Simulation summary

At the DFT-HSE06 level, As<sub>2</sub>BaHfO<sub>8</sub> (C2/m) shows a calculated bandgap energy of 6.06 eV.

At the DFT-r2SCAN level, the (10-11) facet of In<sub>4</sub>NiPt<sub>2</sub> (R-3m) (thickness t = 3.6 Å) shows a calculated bandgap energy of 0.00 eV.

According to DFT-HSE06, orthorhombic CuLa<sub>2</sub>O<sub>4</sub> has a calculated bandgap energy of 0.00 eV.

At the DFT-PBEsol level, Ca<sub>2</sub>Zn<sub>3</sub> (Immm) shows a calculated bandgap energy of 0.00 eV.

At the HISS level, the (110) facet of CdSn<sub>3</sub>Te<sub>4</sub> (P4/mmm) (thickness t = 6.2 Å) (remark: doubtful) shows a calculated bandgap energy of 0.51 eV. As measured, CdSn3Te4 (rock salt, Fm-3m) has an optical gap of 0.8 eV (film, direct, optical transmittance).

According to DFT-PBEsol, the (110) facet of Pd<sub>4</sub>Ti (I4/m) (thickness t = 13.1 Å) has a calculated bandgap energy of 0.00 eV.

According to GW (G0W0 from r2SCAN), the (10-10) facet of CaCdCs<sub>2</sub>I<sub>6</sub> (P-3m1) (thickness t = 7.1 Å) has a calculated bandgap energy of 5.52 eV.

At the DFT-r2SCAN level, the (100) facet of AgBiF<sub>4</sub> (I4<sub>1</sub>md) (thickness t = 11.5 Å) shows a calculated bandgap energy of 2.41 eV.

At the DFT-r2SCAN level, AgAuZr<sub>2</sub> (P4/mmm) shows a calculated bandgap energy of 0.00 eV.

At the DFT-HSE06 level, the (11-20) facet of ordered In<sub>0.75</sub>Ga<sub>0.25</sub>As (P3m1) (thickness t = 10.5 Å) shows a calculated bandgap energy of 1.49 eV. In the lab, bulk In0.75Ga0.25As (alloy, F-43m) shows a band gap of 0.57 eV (13 K, photoluminescence).

At the DFT-HSE06 level, the (010) facet of PtSbSe (Pmn2<sub>1</sub>) (thickness t = 5.2 Å) shows a calculated bandgap energy of 0.00 eV.

According to HSE06+D3(BJ), a sheet of ZrSnSe4 (Pmn21) (2 layers) (remark: doubtful) has a calculated bandgap energy of 0.39 eV.

At the HLE17 level, KRb3AuBr2Cl (Pm) shows a calculated bandgap energy of 4.12 eV.

At the DFT-HSE06 level, Cd<sub>2</sub>F<sub>5</sub>K (Immm) shows a calculated bandgap energy of 5.45 eV.

At the DFT (LDA) level, AgHfZn (P4/nmm) shows a calculated bandgap energy of 0.00 eV.

According to DFT-HSE06, the (110) surface of Mg2AuAg (Fm-3m) (13.9 Å film) has a calculated bandgap energy of 0.00 eV.

At the r2SCAN+SOC level, the (110) facet of Hf<sub>2</sub>MoRu (P4/mmm) (thickness t = 9.1 Å) shows a calculated bandgap energy of 0.00 eV.

At the HSE12 level, the (100) facet of Al<sub>2</sub>GaInP<sub>4</sub> (I-42m) (thickness t = 13.9 Å) shows a calculated bandgap energy of 2.19 eV.

According to DFT (LDA), the (110) surface of AuNiSb (F-43m) (10.6 Å film) has a calculated bandgap energy of 0.00 eV.

According to DFT-r2SCAN, Al<sub>2</sub>Ba<sub>3</sub>GeSi (C2/c) has a calculated bandgap energy of 0.00 eV.

At the HISS level, TiTe4 (P4/mcc) shows a calculated bandgap energy of 0.00 eV.

At the DFT-r2SCAN level, the (010) facet of Rh<sub>5</sub>RuY<sub>6</sub> (Cmmm) (thickness t = 7.2 Å) shows a calculated bandgap energy of 0.00 eV.

According to DFT (LDA), Ni<sub>3</sub>PtSi<sub>4</sub> (P2<sub>1</sub>/m) has a calculated bandgap energy of 0.00 eV.

According to HISS, GaMn<sub>2</sub> (Fmmm) has a calculated bandgap energy of 0.00 eV. In the lab, GaMn2 (tetragonal DO22, I4/mmm) shows a band gap of 0 eV (a metal, no gap).